Formula  Space group  Case  observed  Method  Remark  Result
L12 Pt3Ti  Pm-3m, cubic  constrained to the VPt3 lattice  -  GGA-PBEsol  -  electronic density of states near the Fermi level (within about 0.2 eV) 0.419 states/eV per atom; mean Fermi velocity ⟨vF⟩ 2.655 10⁵ m/s; shear modulus (VRH average) 136.1 GPa; Young's modulus E in the Hill approximation 354.7 GPa; single-crystal elastic constant C11 428.1 GPa; single-crystal elastic constant C12 236.8 GPa
IrNb2NiSi2  R-3m, rhombohedral  -  -  GGA-PBEsol  -  electronic density of states near the Fermi level (within about 0.2 eV) 0.421 states/eV per atom
Re2TaTi  Pmmm, orthorhombic  -  -  revPBE  -  electronic density of states near the Fermi level (within about 0.2 eV) 0.488 states/eV per atom; mean Fermi velocity ⟨vF⟩ 6.147 10⁵ m/s
Ag3In4Sb  Pm, monoclinic  -  -  GGA-PBE  -  electronic density of states near the Fermi level (within about 0.2 eV) 0.361 states/eV per atom
CoHfNiSi2  I-4m2, tetragonal  (110) biaxial strain, ε∥ = +3.6%, ε⊥ = 0  -  RPBE  -  electronic density of states near the Fermi level (within about 0.2 eV) 0.592 states/eV per atom; spin polarisation near the Fermi level 5.44 %; largest local magnetic moment (spin contribution) 0.560 Bohr magnetons
GaInNSb  R3m, rhombohedral  -  -  DFT-LDA  -  electronic density of states near the Fermi level (within about 0.2 eV) 0.221 states/eV per atom
L10 NiFe  P4/mmm  -  NiFe (alloy, Fm-3m): ordered moment = 2.6 μB (for Fe, neutron diffuse scattering)  LDA (VWN)  -  electronic density of states near the Fermi level (within about 0.2 eV) 0.681 states/eV per atom; mean Fermi velocity ⟨vF⟩ 4.172 10⁵ m/s; spin polarisation near the Fermi level -23.62 %; largest local magnetic moment (spin contribution) 2.474 Bohr magnetons
As3I3P2Ti2  Cm, monoclinic  uniaxial strain ∥ [010]: -3%  -  GGA-PBE  -  electronic density of states near the Fermi level (within about 0.2 eV) 0.381 states/eV per atom
hcp Ni  P63/mmc  -0.8% biaxial strain in the (11-20) plane  unstrained Ni (Fm-3m): ordered moment = 0.62 μB (for Ni, neutron scattering)  GGA-PBE  -  electronic density of states near the Fermi level (within about 0.2 eV) 1.948 states/eV per atom; mean Fermi velocity ⟨vF⟩ 2.178 10⁵ m/s; spin polarisation near the Fermi level -83.09 %; largest local magnetic moment (spin contribution) 0.686 Bohr magnetons
YNi5  P6/mmm  -  -  GGA-PBEsol  -  electronic density of states near the Fermi level (within about 0.2 eV) 1.036 states/eV per atom; spin polarisation near the Fermi level -21.63 %; largest local magnetic moment (spin contribution) 0.371 Bohr magnetons
B6Mg2W  P6/mmm, hexagonal  +2% biaxial strain parallel to (0001)  -  GGA-PBE  -  electronic density of states near the Fermi level (within about 0.2 eV) 0.261 states/eV per atom
B2 AlRu  Pm-3m, cubic  -  -  DFT-LDA  -  electronic density of states near the Fermi level (within about 0.2 eV) 0.765 states/eV per atom; mean Fermi velocity ⟨vF⟩ 5.735 10⁵ m/s
AuCuSb  Pmm2, orthorhombic  (001) biaxial strain, ε∥ = -1.5%, ε⊥ = 0  -  GGA-PBEsol  -  electronic density of states near the Fermi level (within about 0.2 eV) 0.359 states/eV per atom; strain-induced change in total energy 5.609 meV atom⁻¹; avg. in-plane stress (+ = tension) -3.371 GPa
Pt2TaTe6  C2/m, monoclinic  at a pressure of 1.5 GPa  -  DFT-LDA  -  electronic density of states near the Fermi level (within about 0.2 eV) 0.490 states/eV per atom
PtAgSn2  P-3m1  on the lattice of PtCuSn2  -  r²SCAN  -  electronic density of states near the Fermi level (within about 0.2 eV) 0.377 states/eV per atom; mean Fermi velocity ⟨vF⟩ 8.853 10⁵ m/s
HfSe8Sn2Zr  -  atomically thin sheet, in-plane εxx = εyy = -1.5%  -  LDA (VWN)  doubtful  electronic density of states near the Fermi level (within about 0.2 eV) 0.196 states/eV per atom
Ge3Pt4Si  Pm, monoclinic  -  -  optB88-vdW  -  electronic density of states near the Fermi level (within about 0.2 eV) 0.270 states/eV per atom
IrO6W  P4/mmm, tetragonal  -  -  SCAN  -  electronic density of states near the Fermi level (within about 0.2 eV) 0.381 states/eV per atom
rocksalt HfN  Fm-3m, cubic  +1.2% biaxial strain parallel to (001)  -  TPSS  -  electronic density of states near the Fermi level (within about 0.2 eV) 0.303 states/eV per atom; mean Fermi velocity ⟨vF⟩ 10.83 10⁵ m/s
CuReS2Se2  P3m1, trigonal  -  -  rev-vdW-DF2  -  electronic density of states near the Fermi level (within about 0.2 eV) 0.851 states/eV per atom
beta-Co  -  -  Co (cubic close-packed (fcc), nanocrystalline, Fm-3m): ordered moment = 1.8 μB (film, 21.6 nm, for Co, 300 K, SQUID magnetometry)  GGA-PBE  -  electronic density of states near the Fermi level (within about 0.2 eV) 1.180 states/eV per atom; mean Fermi velocity ⟨vF⟩ 3.724 10⁵ m/s; spin polarisation near the Fermi level -73.56 %; largest local magnetic moment (spin contribution) 1.734 Bohr magnetons
Co2Ni2PdPt3  Pmm2, orthorhombic  -3% biaxial strain parallel to (100)  -  DFT-LDA  -  electronic density of states near the Fermi level (within about 0.2 eV) 1.531 states/eV per atom; spin polarisation near the Fermi level -64.38 %; largest local magnetic moment (spin contribution) 1.843 Bohr magnetons
Ni3Pd  Fm-3m, cubic  at a pressure of 2.5 GPa  -  GGA-PBEsol  -  electronic density of states near the Fermi level (within about 0.2 eV) 1.607 states/eV per atom; mean Fermi velocity ⟨vF⟩ 2.400 10⁵ m/s; spin polarisation near the Fermi level -54.58 %; largest local magnetic moment (spin contribution) 0.620 Bohr magnetons
Co2Fe3MnPt2  Pmmm, orthorhombic  -  -  GGA-PBEsol  -  electronic density of states near the Fermi level (within about 0.2 eV) 0.950 states/eV per atom; spin polarisation near the Fermi level -21.96 %; largest local magnetic moment (spin contribution) 2.985 Bohr magnetons
CdI2-type PtSe2  -  uniaxial strain ∥ [1-100]: +1.2%  -  DFT-LDA  -  electronic density of states near the Fermi level (within about 0.2 eV) 0.252 states/eV per atom; strain-induced change in total energy 1.043 meV atom⁻¹; uniaxial stress (+ tensile, − compressive) 1.414 GPa
KN2NaPb  P-4m2, tetragonal  uniaxial strain ∥ [110]: -0.75%  -  WC  doubtful  electronic density of states near the Fermi level (within about 0.2 eV) 0.146 states/eV per atom
CoGe4Ni3  Pm, monoclinic  -  -  GGA-PBEsol  -  electronic density of states near the Fermi level (within about 0.2 eV) 0.333 states/eV per atom
Be2Ta  Fd-3m  at 9 GPa  -  r²SCAN  -  electronic density of states near the Fermi level (within about 0.2 eV) 0.533 states/eV per atom
Co3CuTaW  R3m, rhombohedral  (0001) biaxial strain, ε∥ = +1%, ε⊥ = 0  -  GGA-PBEsol  -  electronic density of states near the Fermi level (within about 0.2 eV) 1.302 states/eV per atom
CN2Nb2Ta  I4mm, tetragonal  -  -  GGA-PBEsol  -  electronic density of states near the Fermi level (within about 0.2 eV) 0.427 states/eV per atom
Ni5FeSn2  Amm2  at 15 GPa  -  rVV10  -  electronic density of states near the Fermi level (within about 0.2 eV) 0.728 states/eV per atom; spin polarisation near the Fermi level -37.76 %; largest local magnetic moment (spin contribution) 2.073 Bohr magnetons
L12 Pd3Ti  -  -  -  GGA-PBEsol  doubtful  electronic density of states near the Fermi level (within about 0.2 eV) 0.324 states/eV per atom